Computed values

formula & symmetry & case & theory & remark & result & experimental value \\
\hline
(010)-oriented ordered Sn$_{0.2}$Ge$_{0.8}$Se$_{0.4}$Te$_{0.6}$ surface & Cm & slab thickness = 8.2 Å & LDA & doubtful: it includes the strain energy of another functional's geometry & surface energy σ 0.38 J/m2 & - \\
hexagonal diamond (C) & - & (0001) face, hydrogen-terminated film, 12.5 Å thick & r²SCAN & - & ionization potential 3.18 eV & - \\
Sc2MnSe4 & Fd-3m & neutral Se vacancy, 28-atom cell & PBE & doubtful: the moment doesn't fit the electron count, so bands are partly filled on this k-mesh & total magnetization of the cell 18.12 Bohr magnetons; largest local magnetic moment (spin contribution) 4.201 Bohr magnetons & - \\
(0001)-oriented ordered Si$_{0.5}$Ge$_{0.5}$ surface & R$\bar{3}$m & hydrogen-terminated film, 12.8 Å thick & HSE06@PBE & - & conduction band minimum below the vacuum level 3.31 eV & - \\
In3Ga2AlN6 & Cm & Ge substituting for Ga (site 1 of 2), 1 in 6 & MACE-MPA-0 (machine-learned potential) & - & substitution energy E$_{sub}$ 0.66 eV & - \\
(110)-oriented zinc-blende AlSb surface & - & slab thickness = 8.8 Å & PBEsol+D3(BJ) & - & ionization potential 4.88 eV & ionisation energy 5.22 eV ((110) face) \\
Na2TaNbO6 & R3 & - & LDA & doubtful: it includes the strain energy of another functional's geometry & E$_{form}$ -2.90 eV per atom & - \\
(100)-oriented Ti$_{2}$CSi surface & Pmn2$_{1}$ & slab thickness = 4.5 Å & r²SCAN+rVV10 & - & calculated band gap 0.00 eV & - \\
ordered MgSn$_{0.25}$Ge$_{0.25}$Si$_{0.5}$N$_{2}$ & P1 & - & LDA & doubtful: it includes the strain energy of another functional's geometry & E$_{form}$ -1.11 eV per atom & - \\
ordered Ga$_{0.5}$Al$_{0.5}$P & P$\bar{4}$m2 & Zn dopant on an Al site, 1 in every 8 substituted & RPBE & doubtful: it includes the strain energy of another functional's geometry & substitution energy E$_{sub}$ 1.45 eV & - \\
ordered Ge$_{1.5}$Sn$_{1.5}$N$_{4}$ & Pm & - & PBEsol & - & unit-cell parameter a 8.395 angstrom; lattice parameter b 3.248 angstrom; c-axis lattice parameter 8.423 angstrom & - \\
GaSb & - & (110) film, about 11 Å thick, with As for the outermost Sb & PBE & - & ionization potential 4.62 eV & - \\
(10$\bar{1}$1)-oriented Rb$_{2}$O surface & R$\bar{3}$m & slab thickness = 14.6 Å & PBEsol & - & ionization potential 1.74 eV & - \\
(10$\bar{1}$0)-oriented hexagonal ZnSe surface & - & slab thickness = 6.9 Å & HSE06@PBE & - & calculated band gap 2.90 eV & bulk ZnSe (wurtzite, P63mc): band gap 2.83 eV \\
CdZnSn2O6 & R3 & neutral Sn vacancy (site 2 of 2), 40-atom cell & LDA & - & total magnetization of the cell 4 Bohr magnetons; largest local magnetic moment (spin contribution) 0.553 Bohr magnetons & - \\
(110)-oriented chalcopyrite MgSnAs$_{2}$ surface & I$\bar{4}$2d & slab thickness = 6.5 Å & PBE & - & conduction band minimum below the vacuum level 4.59 eV & - \\
KPt$_{2}$S$_{3}$ & R$\bar{3}$m & P dopant on a S site, 1 in every 12 substituted & r²SCAN & doubtful: the moment doesn't fit the electron count, so bands are partly filled on this k-mesh & total magnetization of the cell 0.875 Bohr magnetons; largest local magnetic moment (spin contribution) 0.159 Bohr magnetons & - \\
(11$\bar{2}$0)-oriented WC-type WN surface & - & slab thickness = 5.7 Å & PBEsol & - & surface energy σ 2.02 J/m2 & - \\
MnP-type PdSi & Pnma & (001) surface, 18.3 Å film & PBEsol & - & surface energy σ 1.80 J/m2 & - \\
Fe$_{6}$Co$_{3}$PdNi$_{2}$ & Cmmm & Ru dopant on a Fe site (next to 4 Co, 4 Fe and 4 Ni), with 16.7% ruthenium & PBEsol & - & unit-cell parameter a 5.073 angstrom; lattice parameter b 15.23 angstrom; c-axis lattice parameter 3.512 angstrom; avg. dopant–NN distance (12 neighbors) 2.509 angstrom; per-atom volume change ΔV/V$_{0}$ 0.728 % & - \\
(11$\bar{2}$0)-oriented RuNiAl$_{6}$ surface & P$\bar{6}$m2 & slab thickness = 8.4 Å & LDA & - & mean nearest-neighbor separation 2.428 angstrom; geometric slab thickness excluding atomic radii 6.704 angstrom; shortest nearest-neighbor distance 2.277 angstrom & - \\
HgBa$_{2}$CuO$_{4}$ & P4/mmm & neutral Ba monovacancy, pure-element reservoirs, 32-atom supercell & LDA & - & ΔE$_{f}$ 7.33 eV & - \\
orthorhombic NaH$_{2}$N & - & neutral H monovacancy, pure-element reservoirs, 32-atom supercell & PBEsol & - & ΔE$_{f}$ 2.59 eV & - \\
(110)-oriented beta-SrSi$_{2}$ surface & - & slab thickness = 7.8 Å & PBEsol+D3 & doubtful: it includes the strain energy of another functional's geometry & surface energy σ 0.99 J/m2 & - \\
FePd & P6$_{3}$/mmc & - & PBEsol & - & magnetic moment 1.59 μB/atom & FePd (alloy, Fm-3m): saturation moment per atom 1.685 μB (magnetic induction) \\
WSiGe & Cmmm & - & RPBE & - & N(E) within ~0.2 eV of E$_{F}$ 0.144 states/eV per atom & - \\
InAlS3 & Cm & sheet, 3 layers & PBE+D3(BJ) & doubtful & conduction band minimum below the vacuum level 5.47 eV & - \\
Ti4SiPd & P-6m2 & - & PBEsol & - & N(E) within ~0.2 eV of E$_{F}$ 0.936 states/eV per atom & - \\
(11$\bar{2}$0)-oriented WSiC$_{2}$ surface & R3m & slab thickness = 4.7 Å & PBE & - & surface energy σ 1.91 J/m2 & - \\
RuCoSi$_{2}$ & P4/mmm & - & MACE-MPA-0 (machine-learned potential) & - & E$_{form}$ -0.51 eV per atom & - \\
(100)-oriented Hg$_{2}$MgS$_{2}$Se surface & I$\bar{4}$m2 & slab thickness = 4.2 Å & HSE03 & - & calculated direct band gap 2.160 eV & - \\
(11$\bar{2}$0)-oriented GaAl$_{2}$As$_{3}$ surface & P3m1 & slab thickness = 6.0 Å & HSE06@PBE & - & conduction band minimum below the vacuum level 4.78 eV & - \\